First-principles data

[DFT (r2SCAN)] RbV₄O₉ (space group Ama2): largest spin moment on one atom = 1.740 μB
[DFT-LDA] CaReF₆ (space group R-3), uniaxially strained by -0.8% along [0001]: largest spin moment on one atom = 2.158 μB
[DFT-LDA] CrIBr₂ (space group C2), opposite spins on successive (100) layers: largest spin moment on one atom = 3.237 μB
[r2SCAN+rVV10] FeGe2F6 (space group P-1), -3% biaxial strain in the (001) plane: largest spin moment on one atom = 3.709 μB
[RS-DDH] manganese hexafluorotitanate (space group Fm-3m): largest spin moment on one atom = 4.655 μB
[HLE17] MnAl₂TiO₆ (space group R3) (remark: not the ground state): largest spin moment on one atom = 4.590 μB
[DFT (r2SCAN)] FePd2Cu (space group I4/mmm), spins up-down-up-down: largest spin moment on one atom = 3.488 μB, energy relative to the parallel start = 153.3 meV per Fe atom
[HLE17] MnGeO3 (space group C2/c), spins ferromagnetic: largest spin moment on one atom = 4.652 μB [lab value: MnGeO3 (C2/c): ordered moment = 4.29 μB (for Mn, 4 K, neutron powder diffraction)]